Calculated properties

| crystal | symmetry | system | expt. | functional | remark | result |
|---|---|---|---|---|---|---|
| Nb3Co3CuInSn2 | Imm2 | - | - | r²SCAN | - | shear elastic modulus 72 GPa; E 189 GPa |
| potassium manganese selenide KMnSe2 | I-4m2, #119 | - | - | r²SCAN | - | B_0 31 GPa |
| KBa2CuB12Se2 | C2221 | - | - | r²SCAN | - | magnetization M 0.00 μB/atom |
| niobium vanadium oxide NbV3O10 | P2_1, #4 | compare: mixture | - | LDA against the same mixture relaxed again | - | LDA decomposition energy (compound minus competing-phase mixture) 19 meV/atom |
| KIr6GeAs3 | P-6m2, #187 | - | - | r²SCAN | - | formation energy -0.19 eV per atom |
| Na2CuSbS4 | I-4, #82 | (101) surface plane | - | r²SCAN | may be polar | surface energy γ 0.39 J m⁻² |
| calcium lanthanum aluminum oxide CaLaAl3O7 | P2_1, #4 | (10-1) surface plane | - | r²SCAN | - | valence band maximum below the vacuum level 6.20 eV |
| intermetallic SrSn2Bi | Cmcm, #63 | - | - | r2SCAN+rVV10 | - | average volume per atom 31.1 Å³/atom |
| Cu3PSe4 | P-43m, #215 | - | - | r2SCAN+rVV10 | - | magnetization M 0.00 μB/atom |
| MnGeO4 | Cmmm, #65 | - | - | r2SCAN+U | - | theoretical density 5.70 g cm⁻³; energy relative to competing phases 0 meV/atom |
| Co7IrPt24 | Pm-3m | (111) surface, slab: large | - | r²SCAN | - | r2SCAN-calculated adsorption energy E_ads for H2O -0.63 eV; r2SCAN-calculated adsorption energy E_ads for NH3 -1.37 eV; r2SCAN adsorption energy difference (H2O minus NH3) 0.74 eV |
| lanthanum lutetium zirconium sulfide La2LuZr4S10 | Cm, #8 | - | - | r²SCAN | - | formation energy -2.11 eV per atom |
| zinc tantalum nitride Zn2TaN3 | Cmc2_1, #36 | - | Zn2TaN3 (alloy, P63mc): band gap 2.4 eV (film, UV-Vis absorption) | HSE | - | calculated band gap E_g 3.49 eV |
| ordered Ga0.25Al0.75GeAsO6 | Cmm2, #35 | (110) surface plane | - | band alignment in G0W0 (on r2SCAN's bands) | - | quasiparticle ionisation energy (IE) from G_0W_0 10.15 eV; electron affinity from one-shot GW 5.53 eV |
| perovskite KZnF3 | - | - | density 4.02 g/cm³ (perovskite) | GGA-PBEsol | - | theoretical density 4.03 g cm⁻³ |
| α-B2O3 | P3_121, #152 | - | band gap 9.0 eV (α, hexagonal) | HSE | - | calculated band gap E_g 8.46 eV |
| Hg10GeTcTe4S8 | P1, #1 | - | - | r2SCAN+rVV10 | - | theoretical density 7.51 g cm⁻³; energy relative to competing phases 186 meV/atom; cohesive energy of the solid 2.29 eV per atom |
| Zn5O4S | Cmc2_1, #36 | - | - | r²SCAN | - | magnetization M 0.00 μB/atom |
| Ti5Ta2Si2N10 | P-3m1, #164 | (0001) surface plane | - | r²SCAN | - | surface energy γ 0.06 J m⁻² |
| intermetallic Fe9Ga | P4/m, #83 | (110) surface plane | - | r²SCAN | - | surface energy γ 2.31 J m⁻² |
| delafossite CuScO2 | R-3m, #166 | - | volume 12.75 Å³/atom (diffraction) | HSEsol | - | average volume per atom 12.4 Å³/atom |
| Y7N3Te6 | P-31m, #162 | - | - | r2SCAN+rVV10 | - | calculated band gap E_g 0.00 eV |
| intermetallic Hf6PtCd | F4_132, #210 | - | - | r²SCAN | - | B_0 127 GPa |
| skutterudite Co2Ge3S3 | R-3, #148 | - | - | r²SCAN | - | magnetization M 0.00 μB/atom |